compound, space group, case, functional, remark, highest Γ-point phonon frequency [cm⁻¹], measured
Zn₂SSe, "P3m1, No. 156", "(0001) biaxial strain, ε = +1%", PBEsol, without LO-TO splitting, 299, -
MgHgO₂, "P3m1, No. 156", -, PBE, without LO-TO splitting, 548, -
Cu₂SeI₂, "Pmmm, No. 47", -, LDA, without LO-TO splitting, 243, -
SnO₂, "P4₂/nmc, No. 137", -, revPBE, without LO-TO splitting, 680, "SnO2 (rutile, P42/mnm): highest zone-centre phonon = 779.2 cm⁻¹ (powder, Raman)"
Cs₂ZrCl₃I₃, "R3m, No. 160", -, PBE, without LO-TO splitting, 306, -
LiCl, "P6₃mc, No. 186", "(0001) biaxial strain, ε = -1.6%", PBEsol, without LO-TO splitting, 395, "LiCl (Fm-3m): highest zone-centre phonon = 201 cm⁻¹ (film, far-infrared transmission)"
ZrTaWSi₆, "P2, No. 3", -, PET-OMAD-S (machine-learned potential), without LO-TO splitting, 397, -
β1-PdZn, -, -, PET-MAD-S 1.6 (machine-learned potential), without LO-TO splitting, 199, -
MoS2, -, "sheet, +1.5% uniaxial strain along a shortest lattice vector", PBEsol, without LO-TO splitting, 470, -
MgZnAl₄Se₈, "F4̄3m, No. 216", -, PBEsol, without LO-TO splitting, 376, -
WMoO₆, "P4mm, No. 99", "(001) biaxial strain, ε = -0.5%", PET-MAD-S 1.6 (machine-learned potential), without LO-TO splitting, 1007, -
CsPbClBr₂, "P4/mmm, No. 123", -, SevenNet-l3i5 (machine-learned potential), without LO-TO splitting, 99, -
PbSb₂Te₄, "I4̄m2, No. 119", -, PET-OMAD-S (machine-learned potential), without LO-TO splitting, 118, -
Na₂Ca₂AsSb, "P4mm, No. 99", -, PET-OMat-S (machine-learned potential), without LO-TO splitting, 216, -
Mo2C, Pbcn, at 5 GPa, CHGNet 0.3.0 (machine-learned potential), without LO-TO splitting, 598, -
GeZn₄O₅, "R3m, No. 160", -, SevenNet-0 (machine-learned potential), without LO-TO splitting, 520, -
Ge₅Si₇, "P3m1, No. 156", -, MACE-MPA-0 (machine-learned potential), without LO-TO splitting, 411, -
D022 NbAl3, I4/mmm, -, LDA, "doubtful: differences from other cells or methods may come from unequal k-meshes, smearings or other settings; without LO-TO splitting", 363, -
Hf₂TiC₃, "I4/mmm, No. 139", -, PET-OMat-S (machine-learned potential), without LO-TO splitting, 700, -
Sn3SiO8, R-3, +0.8% biaxial strain in the (0001) plane, PBEsol, without LO-TO splitting, 700, -
rhombohedral BaTiO3, R3m, -, PBEsol, without LO-TO splitting, 517, "highest zone-centre phonon = 522 cm⁻¹ (single crystal, Raman scattering)"
rock-salt TiC, -, "(001) biaxial strain, ε∥ = +1.5%, ε⊥ = 0", MEAM (force field), without LO-TO splitting, 721, -
Sc2SeTe2, -, sheet, PET-OMat-S (machine-learned potential), without LO-TO splitting, 250, -
fluorite-type PbF₂, -, -, rSCAN, doubtful; without LO-TO splitting, 255, "highest zone-centre phonon = 257 cm⁻¹ (300 K, Raman scattering)"